Simulation summary

r2SCAN run on ScCo2ZnGe2 (#164), Cd substitutional on Zn (CdZn), 1 in 6 finished: cell length a = 3.996 Å, lattice parameter c = 6.282 Å, avg. dopant–NN distance (14 neighbors) = 2.735 Å, ΔV/V (per-atom volumes) = 1.323 %
r2SCAN run on HfZr5In6 (Immm), (001) surface, 13.2 Å film finished: γ_surf = 1.29 J/m2
HISS run on Ag7Cu2(10-11) slab (#164), 9.7 Å film (remark: doubtful: it includes the strain energy of another functional's geometry) finished: γ_surf = 0.97 J/m2
OFR2 run on CaZr3N4 (P63/mmc), Ti substituting for Zr (site 2 of 2), 1 in 18 (remark: doubtful: it includes the strain energy of another functional's geometry) finished: substitutional energy = 0.55 eV
PBEsol run on Ti3In, (10-10) surface slab, about 10 Å thick, with Sn for the outermost In finished: density of states N(E) averaged over approximately EF ± 0.2 eV = 1.380 states/eV per atom, DOS spin polarization near EF = 8.34 %, maximum local spin moment = 0.672 μ_B
OFR2 run on Mg2TiSn (#123), neutral Sn vacancy defect (VSn), 32-atom cell, from the pure elements (remark: doubtful: it includes the strain energy of another functional's geometry) finished: E_form = 2.66 eV
r2SCAN run on VW (#221) finished: density of states N(E) averaged over approximately EF ± 0.4 eV = 0.881 states/eV per atom
PBEsol run on K2AgCuF6 (I4/mmm), neutral He interstitial, 30-atom cell finished: density of states N(E) averaged over approximately EF ± 0.4 eV = 0.306 states/eV per atom
r2SCAN run on Cu5Si (Cm), neutral Si-on-Cu antisite (site 3 of 5), 36-atom cell finished: average displacement of first-nearest-neighbor atoms away from the defect site = -0.005 Å, maximum atomic displacement in the host lattice = 0.094 Å
PET-MAD-S 1.6 (machine-learned potential) run on Cs2TiF6 (Fm-3m) finished: V/N = 20.1 Å3/atom; vs experiment: Cs2TiF6 (P-3m1): volume 18.59 Å³/atom (295 K, diffraction)
HSE06 run on dicobalt triselenide, (0001) surface slab, about 10 Å thick, with Cr for the outermost Co (remark: doubtful: the cells may differ in a second way, such as a distortion that only some of them made, so their differences needn't come from the stated change) finished: vacuum work function = 5.89 eV
PET-MAD-S 1.6 (machine-learned potential) run on Fr2TaCl6 (#225) finished: E_form = -1.92 eV per atom
PBEsol run on MgSb2F8, neutral F vacancy defect (VF) (site 1 of 3) in a sheet, 33-atom cell, from the pure elements finished: E_form = 4.76 eV
r2SCAN+D3(BJ)-ATM run on Ca3Pt7Zn2 (#12), Ag substitutional on Zn (AgZn), 1 in 6 finished: substitutional energy = 1.28 eV
HISS run on NbIr(101) slab (#123), 4.6 Å film (remark: doubtful: the cells may differ in a second way, such as a distortion that only some of them made, so their differences needn't come from the stated change) finished: density of states N(E) averaged over approximately EF ± 0.2 eV = 0.650 states/eV per atom
HSE06 run on Hf2NbCN2(110) slab (#107), 11.2 Å film finished: vacuum work function = 2.68 eV
r2SCAN run on CaBiO3 (#14) finished: E_form = -2.00 eV per atom
r2SCAN run on AgCu2 (#164), Au substitutional on Ag (AuAg), 1 in 9 finished: cell length a = 2.725 Å, lattice parameter c = 6.369 Å, avg. dopant–NN distance (12 neighbors) = 2.726 Å, ΔV/V (per-atom volumes) = 0.230 %
Stillinger-Weber (force field) run on Cd2HgS2Te (#119) finished: elastic modulus C44 = 31.57 GPa, Poisson's ratio (Voigt–Reuss–Hill average) = 0.299, aggregate compressional wave velocity VP = 3.789 km/s, transverse acoustic velocity vT in polycrystalline form = 2.029 km/s, Debye temperature ΘD from the average sound velocity = 223.0 K
HISS run on ZrCuGe (Pnma) finished: density of states N(E) averaged over approximately EF ± 0.4 eV = 0.315 states/eV per atom
M11 run on Ga7AlAsSb7 (#160), neutral Sb-on-Ga antisite defect (SbGa) (site 6 of 7), 48-atom cell finished: theoretical largest energy gap near the Fermi level = 0.464 eV, theoretical highest occupied to lowest unoccupied eigenvalue gap = 0.000 eV
LDA run on MgHg2O3 (#1) (remark: doubtful: it includes the strain energy of another functional's geometry) finished: energy relative to the composition-weighted average of HgO and MgO in their P3221 forms = 101.6 meV atom⁻¹
LDA run on CdHg2Zn2Se5(010) slab (#44), 6.3 Å film finished: γ_surf = 0.43 J/m2
optPBE-vdW run on Pb6Te3SeBr4 (#1) (remark: doubtful) finished: harmonic average of the effective mass of holes over crystal directions = 0.458 mₑ
r2SCAN run on VNbO4 (#119), P substitutional on O (P_O) (next to 1 Nb and 2 V), 1 in 20 finished: DOS spin polarization near EF = 70.85 %, net spin magnetic moment per cell = 6.652 μ_B, maximum local spin moment = 1.624 μ_B
r2SCAN+rVV10 run on Zr3AlC2 MAX phase, Mg substitutional on Al (MgAl), 1 in 6 finished: density of states N(E) averaged over approximately EF ± 0.4 eV = 0.335 states/eV per atom
r2SCAN+rVV10 run on KSnFI2 (#11), 2D slab, 2 layers finished: E_vac − E_CBM = 2.72 eV
HSE06 run on KNaRu2O6 (C2/c), Li substituting for Na, 25% Li (remark: not the ground state) finished: theoretical largest energy gap near the Fermi level = 2.301 eV, theoretical highest occupied to lowest unoccupied eigenvalue gap = 2.301 eV, net spin magnetic moment per cell = 8 μ_B, maximum local spin moment = 0.486 μ_B
r2SCAN+D3(BJ) run on As3Se2 (#166), neutral As vacancy defect (VAs) (3-fold site), 35-atom cell finished: density of states N(E) averaged over approximately EF ± 0.4 eV = 0.349 states/eV per atom
r2SCAN run on MgCuAs(11-20) slab (#156), 6.2 Å film finished: ionization potential (IP) = 4.78 eV
r2SCAN run on MgSn3 (#139), In substitutional on Sn (InSn) (site 2 of 2), 1 in 24 finished: density of states N(E) averaged over approximately EF ± 0.4 eV = 0.460 states/eV per atom
LDA run on Cd2HgO3 (R-3m), (10-10) surface, 5.9 Å film (remark: doubtful: it includes the strain energy of another functional's geometry) finished: γ_surf = 0.80 J/m2